Simulation summary

## SrCaMo2O8 in I-4
PET-OMAD-S (machine-learned potential) results
elastic Debye temperature θ_D: 378.6 K

## Ta₃NbAl₄ in Pm
DFT-HSE06 results
average volume per atom: 16.6 A^3/atom

## ZnInGaTe2S2 in P1
DFT-HSE06 results
S–neighbour distance averaged over the 3 closest atoms: 2.397 angstrom

## chalcopyrite ZnGeAs₂ in I4̄2d, external pressure of 2 GPa
DFT-r2SCAN results
remark: without LO-TO splitting
highest Γ-point phonon frequency: 281 cm⁻¹
lab value: ZnGeAs2 (I-42d) at ambient pressure: highest zone-centre phonon 276 cm⁻¹ (room-temperature micro-Raman)

## β-TaNO in P2₁/c
CAM-B3LYP results
theoretical energy band gap: 6.12 eV
lab value: band gap 2.4 eV (powder, metal-loaded photocatalyst)

## PdNi₂Al in P4/mmm, uniaxial [001] strain of -1%
EAM (force field) results
remark: without LO-TO splitting
highest Γ-point phonon frequency: 301 cm⁻¹

## Re₂Al in I4/mmm
DFT-r2SCAN results
electronic density of states near the Fermi level (within about 0.2 eV): 0.447 states/eV per atom
direction-averaged Drude plasma frequency: 4.860 eV
free-carrier plasma energy in the ab plane: 5.086 eV
ω_p ∥ c: 4.373 eV
orientation-averaged ρλ product: 12.02 10⁻¹⁶ Ω m²
ρλ perpendicular to the c-axis: 11.34 10⁻¹⁶ Ω m²

## NaLa2TaS6 in P21/c
M06 results
theoretical energy band gap: 2.84 eV

## TiTaCN in P31m, lattice fixed to that of VTaCN
DFT-HSE06 results
electronic density of states near the Fermi level (within about 0.4 eV): 0.277 states/eV per atom

## TaVB₄ in P6/mmm
r²SCAN+SOC results
formation energy from the elements: -0.72 eV/atom

## YPd₂Si₂ in I4/mmm
DFT-PBEsol results
compression modulus: 145 GPa

## Si₂Se₃O in C2
PET-MAD-S 1.6 (machine-learned potential) results
compression modulus: 29 GPa

## Ni₆FeSb in Cmmm
vdW-DF2 results
electronic density of states near the Fermi level (within about 0.2 eV): 1.112 states/eV per atom
spin polarisation of the electronic states near the Fermi level: -37.23 %
maximum local spin moment: 2.884 μ_B

## HfZn2 in P-3m1
DFT-PBEsol results
theoretical energy band gap: 0.00 eV
lab value: HfZn2 (cubic Laves, MgCu2 type, Fd-3m): band gap 0 eV (a metal, no gap)

## SrIrGe₂ in R3̄m
DFT-PBEsol results
elastic Debye temperature θ_D: 241.0 K

## Ga₂PSb in R3m, (0001) plane strained biaxially by +1.2%
revPBE0+SOC results
theoretical energy band gap: 0.62 eV